Formula & Symmetry & System & Method & Remark & Cell volume per atom [Å^3/atom] & experimental value \\
\hline
BaSrTi$_2$O$_6$ & Pm & - & GGA-PBE & - & 13 & - \\
L12 Fe$_3$Ga & - & +1.5% biaxial strain in the (001) plane & r²SCAN & - & 12 & unstrained Fe3Ga (Pm-3m): volume 12.67 Å³/atom (diffraction) \\
AuCu$_3$Sn$_4$ & C2 & +1% biaxial strain in the (001) plane & DFT-LDA & - & 19 & - \\
MgCd$_2$ZnSe$_4$ & Amm2 & -1.2% uniaxial strain along [100] & GGA-PBEsol & - & 26 & - \\
Cd$_3$HgSe$_4$ & P-43m & - & RPBE+D3 & - & 29 & - \\
Mg$_2$Zn$_2$S$_3$Se & P3m1 & - & LAK & doubtful: the cell isn't fully relaxed & 22 & - \\
h-MgO & - & -2.4% biaxial strain in the (11-20) plane & SCAN & - & 11 & unstrained MgO (Fm-3m): volume 9.34 Å³/atom (diffraction) \\
Cs$_2$MoNaF$_6$ & Fm-3m & - & MACE-MPA-0 (machine-learned potential) & - & 19 & - \\
ZrC & P6$_3$mc & - & GGA-PBE & - & 16 & ZrC (Fm-3m): volume 12.98 Å³/atom (298 K, diffraction) \\
Al$_6$S$_7$ & P2$_1$/m & - & GGA-PBE & - & 19 & - \\
Cu$_4$InBi & P-6m2 & at 8 GPa & MACE-MPA-0 (machine-learned potential) & - & 16 & - \\
S & P3$_1$21 & +0.8% biaxial strain in the (11-20) plane & PBE+D3(BJ) & - & 24 & unstrained S (Fddd): volume 26.15 Å³/atom (293 K, diffraction) \\
K$_2$Hg$_3$Ge$_2$Se$_8$ & C2 & - & PET-OMat-S (machine-learned potential) & - & 32 & K2Hg3Ge2Se8 (Aea2): volume 28.50 Å³/atom (diffraction) \\
VCo$_2$Si & Fm-3m & - & PET-OMat-S (machine-learned potential) & - & 11 & - \\
cubic KMnF$_3$ & - & -1% biaxial strain in the (001) plane & PET-OMat-S (machine-learned potential) & - & 15 & unstrained KMnF3 (Pm-3m): volume 14.65 Å³/atom (293 K, diffraction) \\
Hg₃SSeTe & Imm2, no. 44 & - & Stillinger-Weber (force field) & - & 29 & - \\
Pb$_3$NiRhO$_6$ & R-3c & - & PBE+U & - & 15 & - \\
InGa2BP4 & P3m1 & - & PET-OMat-S (machine-learned potential) & - & 20 & - \\
WTaSi$_4$ & Cmme & - & r²SCAN & - & 14 & - \\
HgZn$_3$S$_4$ & Pm & at 6 GPa & GGA-PBEsol & - & 19 & - \\
Ni$_3$Cd$_3$Te$_4$ & Pm & - & GGA-PBEsol & - & 22 & - \\
B5P3Sb2 & R3m & - & r²SCAN & - & 14 & - \\
β-GaS & P6$_3$/mmc & - & DFT-LDA & - & 21 & volume 21.57 Å³/atom (diffraction) \\
PdNi & R-3m & started as R-3m & GGA-PBE & - & 13 & - \\
Ta₂WCN₂ & Amm2, no. 38 & - & GGA-PBE & - & 11 & - \\
LaB3C3 & R3m & - & DFT-LDA & - & 10 & - \\
MgCaO$_2$ & R-3m & - & GGA-PBE & - & 12 & - \\
GaAlBN3 & P3m1 & at 4 GPa & PET-MAD-S 1.6 (machine-learned potential) & - & 9 & - \\
NaVS$_3$ & R3c & - & GGA-PBEsol & - & 19 & - \\
RbSnBr$_3$ & Pm-3m & at 2 GPa & DFT-LDA & - & 34 & - \\
Ti5SiN8 & F-43m & +2% biaxial strain in the (001) plane & r²SCAN & - & 11 & - \\
Li$_2$SnN$_2$ & P-3m1 & +1.5% uniaxial strain along [0001] & PET-OMat-S (machine-learned potential) & - & 10 & - \\